{"formula": "triclinic Cr2MnSe4", "sg": "P-1, No. 2", "case": "-3% (001) biaxial strain", "xc": "r2SCAN", "average volume per atom [A^3/atom]": 19.6}
{"formula": "Zr3PtGa5", "sg": "P-62m", "xc": "PBEsol", "C33 [GPa]": 218.7, "C44 [GPa]": 89.93, "Poisson's ratio (Voigt–Reuss–Hill average)": 0.294, "polycrystalline longitudinal sound velocity [km/s]": 5.069, "transverse wave speed cT in a polycrystalline solid [km/s]": 2.738, "Debye temperature from elastic wave velocities [K]": 353.6}
{"formula": "tetragonal AgPt2V", "sg": "P4/mmm, No. 123", "xc": "r2SCAN", "average volume per atom [A^3/atom]": 15.1}
{"formula": "orthorhombic Sn3Si2Ge", "sg": "Imm2, No. 44", "case": "-1.5% (001) biaxial strain", "xc": "HSE06", "softest optical mode frequency at q = 0 (negative if unstable) [cm^-1]": 64.06}
{"formula": "orthorhombic perovskite lanthanum yttrium oxide", "case": "at 9 GPa", "xc": "r2SCAN", "a [angstrom]": 6.003, "cell parameter along the b axis [angstrom]": 8.314, "unit-cell parameter c [angstrom]": 5.790, "D_calc [g/cc]": 6.340, "average nearest-neighbour interatomic distance [angstrom]": 2.237, "minimum distance from La to its nearest neighbors [angstrom]": 2.328, "expt.": "LaYO3 (orthorhombic perovskite, Pnma): a = 5.89, b = 6.086, c = 8.511 Å (Pbnm setting, on the paper's own axes)"}
{"formula": "AgNa2LaI6", "sg": "R3", "xc": "r²SCAN+D3(BJ)", "average high-frequency dielectric constant": 3.971, "directionally averaged long-wavelength refractive index": 1.993, "refractive index difference ne − no": 0.021}
{"formula": "tetragonal InSc", "sg": "P4/mmm, No. 123", "xc": "PBEsol", "density of states N(E) averaged over approximately EF ± 0.4 eV [states/eV per atom]": 0.858}
{"formula": "tetragonal ordered RuRh2In2.5Ga0.5", "sg": "I4mm, No. 107", "case": "under uniaxial strain of +3% in the [110] direction", "xc": "PBEsol", "average volume per atom [A^3/atom]": 15.9}
{"formula": "cubic Sn2Pd", "sg": "Fm-3m, No. 225", "xc": "PBEsol", "average volume per atom [A^3/atom]": 22.3, "expt.": "Sn2Pd (I41/acd): volume 21.37 Å³/atom (diffraction)"}
{"formula": "monoclinic Cu2AuPtPd", "sg": "Cm, No. 8", "xc": "vdW-DF3-opt1", "average volume per atom [A^3/atom]": 14.1}
{"formula": "cubic NH4At", "sg": "P-43m, No. 215", "xc": "MS1", "average volume per atom [A^3/atom]": 14.7}
{"formula": "orthorhombic ordered NbW0.5Mo4.5", "sg": "Immm, No. 71", "xc": "r²SCAN-L", "remark": "doubtful: it includes the strain energy of another functional's geometry", "excess enthalpy over a mechanical mixture of Immm NbMo3 and Immm WMo3 [meV atom⁻¹]": -3.255}
{"formula": "Ni3Cu2Ge", "sg": "Cmmm", "xc": "HSEsol", "softest optical mode frequency at q = 0 (negative if unstable) [cm^-1]": 129.1}
{"formula": "monoclinic indium vanadate", "sg": "C2/m, No. 12", "xc": "SevenNet-l3i5 (machine-learned potential)", "softest optical mode frequency at q = 0 (negative if unstable) [cm^-1]": 39.82}
{"formula": "BeHg3Se2Te2", "sg": "Pmm2", "xc": "PBEsol", "isotropic shear modulus μ (Hill approximation) [GPa]": 16.96, "Hill-averaged Young's modulus [GPa]": 45.78, "Poisson's ratio (Voigt–Reuss–Hill average)": 0.350, "polycrystalline longitudinal sound velocity [km/s]": 3.119, "transverse wave speed cT in a polycrystalline solid [km/s]": 1.500, "Debye temperature from elastic wave velocities [K]": 164.9}
{"formula": "beta-silicon nitride", "sg": "P63/m, No. 176", "case": "+2% axial strain along [0001] at fixed cross-section", "xc": "r2SCAN", "calculated minimum direct energy gap [eV]": 4.904, "expt.": "unstrained Si3N4 (c (cubic), Fd-3m): band gap 4.8 eV"}
{"formula": "triclinic SnCdAgCuSSe3", "sg": "P1, No. 1", "xc": "r2SCAN", "remark": "doubtful: the gap is so narrow that the bands may be crossed or inverted", "calculated VBM–CBM gap [eV]": 0.07}
{"formula": "tetragonal MgCaS2", "sg": "P4/mmm, No. 123", "case": "+2.4% (001) biaxial strain", "xc": "r²SCAN+D4", "E_strain [meV atom⁻¹]": 11.49, "average in-plane normal stress (+ tensile, − compressive) [GPa]": 3.474}
{"formula": "monoclinic Pt2TiS3Se3", "sg": "Cm, No. 8", "case": "-0.75% (001) biaxial strain", "xc": "RS-DDH", "calculated VBM–CBM gap [eV]": 0.90}
{"formula": "monoclinic PbGe2Br6", "sg": "C2/m, No. 12", "xc": "r²SCAN+rVV10", "ΔHf [eV atom⁻¹]": -0.90}
{"formula": "Ta3VCr8", "sg": "P-4m2", "xc": "PET-OMat-S (machine-learned potential)", "C44 [GPa]": 70.16, "Poisson's ratio (Voigt–Reuss–Hill average)": 0.370, "polycrystalline longitudinal sound velocity [km/s]": 5.613, "transverse wave speed cT in a polycrystalline solid [km/s]": 2.546, "Debye temperature from elastic wave velocities [K]": 358.5}
{"formula": "monoclinic PtVGe", "sg": "P21/m, No. 11", "case": "+3% (100) biaxial strain", "xc": "PET-OMat-S (machine-learned potential)", "remark": "without LO-TO splitting", "ω_max(Γ) [cm^-1]": 270}
{"formula": "trigonal ordered Ga0.75Al0.25P0.5As0.5", "sg": "P3m1, No. 156", "xc": "optB88-vdW", "average volume per atom [A^3/atom]": 22.1}
{"formula": "Zn5Cu4", "sg": "I4/mmm", "case": "at 16 GPa", "xc": "PBEsol", "softest optical mode frequency at q = 0 (negative if unstable) [cm^-1]": 129.3}
{"formula": "hexagonal Ag2Y2Te", "sg": "P-6m2, No. 187", "xc": "PBEsol", "density of states N(E) averaged over approximately EF ± 0.2 eV [states/eV per atom]": 0.976, "isotropic shear modulus μ (Hill approximation) [GPa]": 11.80, "Hill-averaged Young's modulus [GPa]": 33.50, "C11 [GPa]": 95.06, "C12 [GPa]": 74.25, "C13 [GPa]": 55.50}
{"formula": "tetragonal Pb2Mg2Sr", "sg": "I4/mmm, No. 139", "xc": "PET-MAD-S 1.6 (machine-learned potential)", "remark": "without LO-TO splitting", "ω_max(Γ) [cm^-1]": 279}
{"formula": "monoclinic bismuth bromide", "sg": "C2/m, No. 12", "case": "+1% (001) biaxial strain", "xc": "HSE06+BSE", "lowest direct exciton binding energy [eV]": 0.561, "refractive index at 589 nm including excitonic effects": 2.597}
{"formula": "Al3P2As", "sg": "Imm2", "case": "+1.5% biaxial strain in the (100) plane", "xc": "PET-MAD-S 1.6+D3(BJ) (machine-learned potential)", "E_strain [meV atom⁻¹]": 4.734, "average in-plane normal stress (+ tensile, − compressive) [GPa]": 2.390}
{"formula": "monoclinic ordered W0.5Mo0.5Ge2", "sg": "C2/m, No. 12", "xc": "rev-vdW-DF2", "remark": "doubtful: it includes the strain energy of another functional's geometry", "ΔHf [eV atom⁻¹]": 0.03}
{"formula": "Na2SnTeO6", "sg": "R3", "case": "+1% uniaxial strain along [0001]", "xc": "MACE-MPA-0 (machine-learned potential)", "E_strain [meV atom⁻¹]": 0.335, "uniaxial stress (tension positive) [GPa]": 0.783}
{"formula": "tetragonal AgCs5Cl4", "sg": "I4/mmm, No. 139", "case": "under uniaxial strain of +1.6% in the [001] direction", "xc": "PBEsol+D3(BJ)", "E_strain [meV atom⁻¹]": 1.033, "uniaxial stress (tension positive) [GPa]": 0.555}
{"formula": "LaAgPt2Zn2", "sg": "Cccm", "case": "on the lattice of LaAgPt2Al2", "xc": "PET-OMAD-S (machine-learned potential)", "softest optical mode frequency at q = 0 (negative if unstable) [cm^-1]": -42.24}